Calculated properties

When Cd2ZnSe3(11-20) surface (P3m1) (4.2 Å film) is calculated with PBEsol, the electron affinity is 3.74 eV. We ran vdW-DF3-opt2 on PdAu2Sn4 (C2/m) and found that its density of states N(E) averaged over approximately E_F ± 0.2 eV is 0.347 states/eV per atom. When the (110) surface of AgSbTe2 (Fd-3m) (9.0 Å film) is calculated with LDA, the calculated E_g is 0.00 eV. In experiments on bulk AgSbTe2 (alloy, Fm-3m), the optical gap is 0.38 eV (295 K, infrared diffuse reflectance onset). We ran PET-OMAD-S (machine-learned potential) on Pb2Sn2Te3Se (Cm) (remark: doubtful: it includes the strain energy of another functional's geometry) and found that its energy relative to the composition-weighted average of PbSnSe2 and PbSnTe2 in their P21/m forms is 44.30 meV per atom. When NbWMo3 (I4mm) is calculated with PET-OMat-S (machine-learned potential) (remark: without LO-TO splitting), the maximum zone-center phonon frequency (no LO-TO splitting) is 249 cm-1. We ran PET-OMat-S (machine-learned potential) on Ag2GeTe3(010) surface (Cmc21) (11.4 Å film) and found that its E_surf is 0.16 J m-2. When Pd substituting for Ni (5-fold site) in SrNi2Ga2 (Cmme) (1 in 12) is calculated with PBEsol, the substitution energy is -0.86 eV. We ran HSE06 on AuSn3Sb (P21/c) (remark: doubtful: it includes the strain energy of another functional's geometry) and found that its formation enthalpy is 0.05 eV atom⁻¹. We ran LDA on a neutral Se monovacancy (site 2 of 5) in K2Y4Cu4Se9 (C2/m) (38-atom cell, from the pure elements) (remark: doubtful: it includes the strain energy of another functional's geometry) and found that its E_form is 3.80 eV. When RbKNaSb(110) surface (F-43m) (8.6 Å film) is calculated with PBEsol, the E_surf is 0.29 J m-2. When CsRbAg6S4 (C2/m) is calculated with PBEsol, the calculated E_g is 1.84 eV. When a (110)-oriented film of VFeGa (about 10 Å thick) is calculated with PBEsol, the density of states N(E) averaged over approximately E_F ± 0.2 eV is 0.930 states/eV per atom.